Computed values

Li2In2GeSe6 (space group Cc); revPBE; theoretical least direct gap: 1.29 eV; vs measured: band gap 2.3 eV (powder)
Cu3Ba2O4Cl2 (space group #139); HSE06; theoretical least direct gap: 3.23 eV
KCu3S2 (potassium copper sulfide) (space group #12); B3LYP (remark: it relaxed far from the starting structure); theoretical least direct gap: 2.10 eV; vs measured: band gap 1.46 eV (powder, UV-vis absorption)
BaSnS2 (space group P21/c); HSE06; theoretical least direct gap: 2.32 eV; vs measured: band gap 2.4 eV (monoclinic)
marcasite-type FeSe2 (space group Pnnm); RPBE; theoretical least direct gap: 0.80 eV
orthorhombic I, geometry: r2SCAN-rVV10; DD-RSH-CAM with spin-orbit coupling; theoretical least direct gap: 1.89 eV; vs measured: band gap 1.3 eV
InHg7S6Cl5 (space group #2); r2SCAN+D4; theoretical least direct gap: 1.91 eV
karrooite (MgTi2O5) (space group Cmcm), on the r2SCAN structure; mBJ; theoretical least direct gap: 3.81 eV; vs measured: band gap 3.6 eV (298 K)
YMnO3 (space group P63cm), on the r2SCAN+U structure; PBE0; theoretical least direct gap: 3.35 eV; vs measured: optical gap 1.35 eV (powder, absorption edge)
rock-salt EuSe (space group #225); HSEsol; theoretical least direct gap: 0.94 eV
Cd4As2I3 (space group #205); PBE0; theoretical least direct gap: 2.71 eV
CuFeSe2 (copper iron selenide) (space group #111); r2SCAN+D4; theoretical least direct gap: 0.83 eV
LaCsP4O12 (space group #4); revPBE; theoretical least direct gap: 4.72 eV
double perovskite TaYSr2O6; r2SCANh; theoretical least direct gap: 5.34 eV; vs measured: optical gap 4.7 eV (at room temperature, from the onset of optical absorption)
cubic La2O3; LDA; theoretical least direct gap: 3.50 eV; vs measured: La2O3 (C-form, Ia-3): optical gap 5.6 eV (film, onset of strong absorption, UV absorption edge)
CsBi3Se5 (cesium bismuth selenide) (space group #62); HSEsol; theoretical least direct gap: 1.57 eV
hexagonal LaBr3 (space group #176); HSE06; theoretical least direct gap: 4.65 eV; vs measured: band gap 5.9 eV
rhombohedral CsGeBr3 (space group R3m); HSEsol; theoretical least direct gap: 1.56 eV
defect chalcopyrite In2CdTe4, geometry: r2SCAN-rVV10; G₀W₀@r2SCAN; theoretical least direct gap: 1.90 eV; vs measured: smallest direct gap 1.25 eV
lacunar spinel Mo4GaS8 (space group #216), structure relaxed at the r²SCAN level; CAM-B3LYP; theoretical least direct gap: 3.68 eV
Pb3Bi(PO4)3 (space group Cc); optB88-vdW; theoretical least direct gap: 3.79 eV
cubic perovskite CaCsCl3; r2SCAN0; theoretical least direct gap: 8.11 eV
K2AgIn3Se6 (space group C2/c); r2SCAN0; theoretical least direct gap: 3.05 eV
Bi2Mo3O12 (space group P21/c); r2SCANh; theoretical least direct gap: 3.69 eV; vs measured: band gap 2.88 eV